DFT results

crystal & symmetry & case & theory & remark & result & expt. \\
\hline
D03 Fe₃Al & - & -2.4% uniaxial strain parallel to [111] & DFT-LDA & - & electronic density of states near the Fermi level (within about 0.2 eV) 1.224 states/eV per atom; mean carrier speed at the Fermi energy 1.530 10⁵ m/s; spin polarization around the Fermi energy 51.65 %; maximum site-projected spin moment 2.117 μ_B & unstrained Fe3Al (Fm-3m): ordered moment 1.5 μB (for Fe) \\
hafnium zirconium sulfide (Hf₃ZrS₈) & No. 166 & - & rev-vdW-DF2 & - & volume per atom 23 A^3/atom & - \\
neptunium chromium germanide (NpCr₂Ge₂) & No. 139 & - & hybrid DFT (HSE06) & - & electronic density of states near the Fermi level (within about 0.2 eV) 0.620 states/eV per atom; spin polarization around the Fermi energy 64.24 %; maximum site-projected spin moment 3.513 μ_B & - \\
face-centered cubic Ti & - & - & DFT-LDA & - & elastic modulus C44 57.93 GPa; Hill-averaged Poisson ratio 0.376; polycrystalline longitudinal sound velocity 5.819 km s⁻¹; transverse elastic wave velocity in the polycrystal 2.593 km s⁻¹; Θ_D (elastic) 345.8 K & Ti (P63/mmc): Poisson's ratio 0.34 (>99% purity), longitudinal speed of sound 6070 m/s, or 6.07 km/s (298 K), transverse speed of sound 3182 m/s, or 3.182 km/s (293 K); Ti (hexagonal, P63/mmc): Debye temperature 426 K (approximate) \\
ZrPt2SSe5 & P3m1 & on the lattice of VPt2SSe5 & vdW-DF-cx & - & electronic density of states near the Fermi level (within about 0.2 eV) 0.161 states/eV per atom & - \\
lanthanum iron gallium carbide (La₂FeGaC) & No. 123 & keeping the Sc₂FeGaC lattice & vdW-DF2 & - & electronic density of states near the Fermi level (within about 0.2 eV) 0.869 states/eV per atom; maximum site-projected spin moment 0.090 μ_B & - \\
cesium sodium magnesium phosphide (CsNaMg₂P₂) & No. 99 & - & DFT (PBEsol) & - & hole effective mass (harmonic mean over directions) 0.678 m_0; G_Hill 13.57 GPa; VRH-averaged elastic modulus E 34.21 GPa; elastic modulus C11 71.55 GPa; elastic modulus C12 3.97 GPa & - \\
Co2Pt & P-3m1 & - & DFT (PBEsol) & - & magnetization M 1.2 μ_B/atom & - \\
Hf₅Se₉Te & No. 156 & (0001) biaxial strain, ε = +1% & r2SCAN+D3(BJ) & - & volume per atom 26 A^3/atom & - \\
C₁₀H₈Br₂Cl₂N₂Pt & No. 2 & at 1 GPa & HSE06+D3(BJ) & - & calculated minimum direct band gap 3.249 eV & - \\
Ti₅Mo₆Cu intermetallic & No. 71 & - & MACE-MPA-0 (machine-learned potential) & without LO-TO splitting & maximum zone-center phonon frequency (no LO-TO splitting) 219 cm-1 & - \\
sodium germanide (NaGe₆) & No. 63 & - & DFT (PBEsol) & - & electronic density of states near the Fermi level (within about 0.4 eV) 0.305 states/eV per atom & - \\
C₇H₄BrNS & No. 4 & - & PET-OMat-S+D3(BJ) (machine-learned potential) & - & volume per atom 13 A^3/atom & - \\
VMnCoPt intermetallic & No. 47 & - & SevenNet-0 (machine-learned potential) & doubtful: it relaxed to a cell whose proportions differ from the given one's by over 8% & volume per atom 13 A^3/atom & - \\
dry ice (CO₂) & - & - & GW (G₀W₀@PBE) & - & calculated minimum direct band gap 10.73 eV & - \\
C₈H₁₂S₄ & No. 2 & at 3 GPa & r2SCAN+D3(BJ) & doubtful & hole effective mass (harmonic mean over directions) 2.508 m_0 & - \\
Hf₂MoSe₂Te₄ & No. 156 & - & DFT-LDA & - & electronic density of states near the Fermi level (within about 0.2 eV) 0.404 states/eV per atom & - \\
bismuth aluminum bromide (BiAlBr₆) & No. 148 & - & hybrid DFT (HSE06) & doubtful: it includes the strain energy of another functional's geometry & formation energy -1.0 eV/atom & - \\
MgCN₂ & No. 166 & (112̄0) biaxial strain, ε = -0.5% & DFT-LDA & - & hole effective mass (harmonic mean over directions) 1.136 m_0; elastic strain energy 0.506 meV atom⁻¹; average in-plane stress (tensile positive) -1.569 GPa & - \\
Ni2Ge & P63/mmc & +0.8% uniaxial strain along [11-20] & DFT (r2SCAN) & - & electronic density of states near the Fermi level (within about 0.2 eV) 0.584 states/eV per atom; elastic strain energy 0.328 meV atom⁻¹; uniaxial stress (tension positive) 1.206 GPa & - \\
Pb3CdSSe3 & Imm2 & - & mTASK & - & electron band mass 0.35 m_0 & - \\
Sr₂Pd₃ZnGa₄ intermetallic & No. 115 & - & WC & - & electronic density of states near the Fermi level (within about 0.2 eV) 0.526 states/eV per atom & - \\
B4PAsSb2 & Amm2 & - & DFT (PBEsol) & - & volume per atom 15 A^3/atom & - \\
zirconium titanium selenide (ZrTi₄Se₁₀) & No. 164 & - & r2SCAN-L & - & electronic density of states near the Fermi level (within about 0.4 eV) 0.327 states/eV per atom & - \\